compound  space group  system  theory  remark  result  measured
ordered Sc0.5Ga0.5N  R-3m, rhombohedral  -  MACE-MPA-0 (machine-learned potential)  -  Hill shear modulus 109.8 GPa; E_Hill 279.8 GPa; single-crystal elastic constant C11 391.5 GPa; single-crystal elastic constant C12 129.7 GPa; single-crystal elastic constant C13 98.22 GPa; single-crystal elastic constant C33 427.5 GPa  -
MoTaO4  -  2D sheet, isotropic in-plane strain of +0.75%  LDA+U  -  electron work function 7.67 eV  -
IrNi3CuAl5  P4mm  -  SevenNet-0 (machine-learned potential)  -  Hill shear modulus 27.68 GPa; E_Hill 78.47 GPa; single-crystal elastic constant C11 177.9 GPa; single-crystal elastic constant C12 149.9 GPa; single-crystal elastic constant C13 145.5 GPa; single-crystal elastic constant C33 186.6 GPa  -
Ge2BiSb3Te8  C222, orthorhombic  -  PET-MAD-S 1.6 (machine-learned potential)  -  cell volume per atom 32.4 Å³/atom  -
KO3Cl  Pnma, orthorhombic  under +6.75% shear between [001] and [100]  r²SCAN  -  strain energy 1.860 meV per atom; σ_shear 0.517 GPa  -
ordered Ta0.75Nb0.25S2  -  2D sheet  PET-MAD-S 1.6 (machine-learned potential)  -  min. optical phonon freq. at Γ (imag. as negative) 79.57 cm⁻¹  -
Pt2MoSi3  Pmc21, orthorhombic  -  DFT-LDA  -  DOS near EF (about ±0.4 eV) 0.212 states/eV per atom  -
AlCl3  P321, trigonal  -  GGA-PBE  -  formation enthalpy -1.31 eV per atom  AlCl3 (hexagonal): formation enthalpy = -704.2 kJ/mol (298 K)
BiSbTe3  R3m, rhombohedral  [1-100] axis strained uniaxially by +1.5%  GGA-PBE  doubtful: the gap is so narrow that the bands may be crossed or inverted  calculated band gap 0.06 eV  -
SnSi2O6  C222, orthorhombic  -  HSEsol  -  calculated Eg (direct) 5.151 eV  -
WNbSi4  C2/m, monoclinic  [010] axis strained uniaxially by -0.75%  GGA-PBE  -  DOS near EF (about ±0.2 eV) 0.268 states/eV per atom; strain energy 0.646 meV per atom; axial stress under uniaxial loading (tensile positive) -1.783 GPa  -
WS2  -  2D sheet, uniaxially strained by +1% along a shortest lattice vector, transverse dimensions unchanged  Stillinger-Weber (force field)  -  min. optical phonon freq. at Γ (imag. as negative) 276.4 cm⁻¹  -
Cd2ZnTe3  Imm2  +1.5% uniaxial strain along [001], other dimensions held  MACE-MPA-0 (machine-learned potential)  without LO-TO splitting  highest phonon wavenumber at q = 0 (without LO–TO splitting) 154 cm⁻¹  -
RbCsO  F-43m, cubic  -  r²SCAN  without LO-TO splitting  highest phonon wavenumber at q = 0 (without LO–TO splitting) 152 cm⁻¹  -
NbSi4C5  P3m1, trigonal  -  optB88-vdW  doubtful: it includes the strain energy of another functional's geometry  formation enthalpy -0.12 eV per atom  -
BiSnCu2  P-6m2, hexagonal  -  GGA-PBE  -  DOS near EF (about ±0.2 eV) 0.405 states/eV per atom; unscreened plasma energy averaged over polarisation directions 7.365 eV; intraband plasma energy for polarisation parallel to the basal plane 7.766 eV; c-axis Drude plasma frequency 6.490 eV; direction-averaged resistivity scaling figure of merit (ρ0λ) 9.862 10⁻¹⁶ Ω m²; in-plane ρλ product 9.049 10⁻¹⁶ Ω m²  -
ZnPbSeTe  P3m1, trigonal  -  GGA-PBE  -  calculated band gap 0.65 eV  -
ordered PbZr0.5Hf0.5O3  Fm-3m, cubic  -  mBJ  -  calculated band gap 3.57 eV  -
Mo2V2O11  R-3m, rhombohedral  [0001] axis strained uniaxially by -1%  PBE0  -  calculated Eg (direct) 2.447 eV  -
Cd3SeTe2  P3m1, trigonal  -  GGA-PBEsol  -  cell volume per atom 32.3 Å³/atom  -
L10 FePd  P4/mmm  -  EAM (force field)  without LO-TO splitting  highest phonon wavenumber at q = 0 (without LO–TO splitting) 243 cm⁻¹  -
FeS2  Pnnm, orthorhombic  constrained to the FeSe2 lattice  GGA-PBE  -  calculated Eg (direct) 0.645 eV  -
Cu2NiAg  P4mm, tetragonal  -  GGA-PBEsol  -  mean magnitude of the group velocity on the Fermi surface 5.195 10⁵ m/s; unscreened plasma energy averaged over polarisation directions 5.902 eV; intraband plasma energy for polarisation parallel to the basal plane 5.862 eV; c-axis Drude plasma frequency 5.981 eV; direction-averaged resistivity scaling figure of merit (ρ0λ) 8.664 10⁻¹⁶ Ω m²; in-plane ρλ product 8.295 10⁻¹⁶ Ω m²  -
Ga2In4P3As3  Cm, monoclinic  [001] axis strained uniaxially by -2.25%  HSE06@PBE  -  calculated Eg (direct) 0.958 eV  -
VSe2  P-3m1, trigonal  -  PBE+D3(BJ)  not the ground state  cell volume per atom 18.8 Å³/atom  -
ordered YAlGe0.75Si0.25  Amm2, orthorhombic  (001) biaxial strain, ε = +2%  GGA-PBEsol  -  a-axis length 11.66 Å; b-axis lattice constant 4.096 Å; length of lattice vector c 10.16 Å; density 4.859 g/cc; mean nearest-neighbor separation 2.779 Å; d_min(Ge–first shell) 2.724 Å  -
ordered AlP0.2As0.6Sb0.2  Cm, monoclinic  -  GGA-PBEsol  -  mh* (harmonic average over directions) 0.349 m_e  -
alpha-quartz SiO2  P3221  -  PBE0@PBE  -  calculated Eg (direct) 8.744 eV  SiO2 (P42/mnm): optical gap = 8.75 eV (single crystal, 290 K, optical absorption threshold)
ordered Ga0.25Al0.75N  P3m1, trigonal  (0001) biaxial strain, ε = -1.5%  PET-MAD-S 1.6 (machine-learned potential)  -  strain energy 6.860 meV per atom; average of the two in-plane principal stresses (tension taken as positive) -7.055 GPa  -
cubic AlN  F-43m, cubic  -  r²SCAN  -  cell volume per atom 10.4 Å³/atom  AlN (P63mc): volume = 10.43 Å³/atom (diffraction)
Ag2Co3Eu  P6/mmm, hexagonal  -  GGA-PBEsol  doubtful  DOS near EF (about ±0.2 eV) 1.977 states/eV per atom; spin polarisation near the Fermi level 21.07 %  -
MoHfSi  Pnma, orthorhombic  under +4.5% shear between [010] and [001]  WC  -  calculated band gap 0.00 eV  -